Ag1 Li2 Sb1 [F-43m]; PET-OMAD-S (machine-learned potential); average volume per atom 18 Å^3/atom; vs measured: volume = 17.83 Å³/atom (diffraction)
Mg1 O3 Sn1 [R3m]; rigid-ion Morse (force field); average volume per atom 12 Å^3/atom
Co1 Fe1 Ni1 Pd1 [R3m]; DFT (PBE); average volume per atom 12 Å^3/atom
Al1 Ga1 In2 O6 [P-6m2], 1 + 1 superlattice; DFT (PBEsol); average volume per atom 11 Å^3/atom
PbCl2 [P42/mnm]; PET-OMAD-S (machine-learned potential); average volume per atom 33 Å^3/atom; vs measured: PbCl2 (Pnma): volume = 25.91 Å³/atom (diffraction)
As1 Ga1 In1 P1 [Pmm2], 3 + 3 superlattice; DFT (PBEsol); average volume per atom 24 Å^3/atom
Ge1 Pd1 Pt1 Si1 [Pm], 1 + 1 superlattice; PET-OMAD-S (machine-learned potential); average volume per atom 15 Å^3/atom
FeNi2 [P-6m2]; r2SCAN meta-GGA; average volume per atom 11 Å^3/atom